MACE-MPA-0 (machine-learned potential) gives Ag₂Ga₂TeSe₃ in Fmm2 (remark: without LO-TO splitting) an ω_max(Γ) of 217 1/cm. PET-OMAD-S (machine-learned potential) predicts that Ti₂Nb₂CN₃ in Pmmm (-0.5% uniaxial strain along [010]) has an energy relative to the unstrained structure of 0.455 meV per atom and an axial stress under uniaxial loading (tensile positive) of -2.881 GPa. PBEsol+SOC predicts that MgTe in F4̄3m has a theoretical E_gap of 2.05 eV. Measurements on it find a band gap of 3.6 eV. RPBE predicts that BaSr₂O₃ in P3̄m1 (-3% uniaxial strain along [0001]) has a frequency of the lowest Γ-point optical mode (negative values denote imaginary frequencies) of 69.62 1/cm. MACE-MPA-0 (machine-learned potential) predicts that NaBiSn₂O₆ in P4mm (remark: without LO-TO splitting) has an ω_max(Γ) of 686 1/cm. GFN1-xTB (tight binding) predicts that ordered Ga₀.₇₅Al₀.₂₅As in Pmm2 (+2% biaxial strain in the (100) plane, other dimensions held) has an energy relative to the unstrained structure of 6.847 meV per atom and a mean biaxial stress (tension positive) of 2.333 GPa. rev-vdW-DF2 gives ordered MoTe₀.₅Se₀.₅ in P3m1 a volume of 19.5 A^3/atom. vdW-DF-cx predicts that ZnGeO₂ in P4/nmm has a harmonic mean of the directional hole effective masses of 0.934 m0.